| formula | space group | system | theory | remark | result | experiment |
|---|---|---|---|---|---|---|
| monoclinic GeP | - | - | PBE | it relaxed far from the starting structure | E_form -0.02 eV/atom | formation enthalpy = -21 kJ/mol, or -0.11 eV/atom (298.15 K) |
| Mn7O12Si | I41/acd | - | LDA | - | calculated electronic band gap 0.00 eV | - |
| orthorhombic LaO3Sc | - | - | r²SCAN | - | unit cell dimension a 5.794 Å; lattice parameter b 8.098 Å | a = 5.791, b = 8.095, c = 5.68 Å (diffraction, on the paper's own axes) |
| Cl4Cs2Cu | Pnma | - | HSEsol | - | unit cell dimension a 9.736 Å; lattice parameter b 7.552 Å; lattice parameter c 12.220 Å | a = 9.769, b = 7.607, c = 12.381 Å (diffraction, on the paper's own axes) |
| Cl3HgTl | Pnma | - | BEEF-vdW | - | atomic volume 33.5 Å3/atom | - |
| AlB2-type NbB2 | P6/mmm | - | vdW-DF3-opt2 | - | unit cell dimension a 3.100 Å; lattice parameter c 3.320 Å | a = 3.086 Å (hexagonal) |
| wurtzite CdS | P63mc | on the r2SCAN+rVV10 structure | G₀W₀@HSE06 | - | calculated direct gap Eg^dir 2.75 eV | band gap = 2.4 eV (295 K) |
| orthorhombic FeO3Y | - | - | revTPSS | - | E_form -2.49 eV/atom | - |
| OTl2 | R-3m | - | PBEsol | - | unit cell dimension a 3.507 Å; lattice parameter c 37.834 Å | a = 3.516, c = 37.84 Å (anti-CdI2 polytype, rhombohedral) |
| Cl3Ta | C2/m | - | B3LYP | it relaxed far from the starting structure | calculated direct gap Eg^dir 1.84 eV | - |
| layered CoLiO2 | - | - | BLYP | - | shear modulus (isotropic average) 75.0 GPa; aggregate Young's modulus 190 GPa; isotropic Poisson's ratio 0.270; elastic modulus C11 332 GPa; elastic modulus C12 92.6 GPa; elastic modulus C13 55.0 GPa | shear modulus = 80 GPa (pulse-echo ultrasound), Young's modulus = 191 GPa (nanoindentation), Poisson's ratio = 0.24 (pulse-echo ultrasound) |
| B1 BaTe | - | based on the r²SCAN-rVV10 crystal structure | HISS | - | calculated direct gap Eg^dir 2.95 eV | - |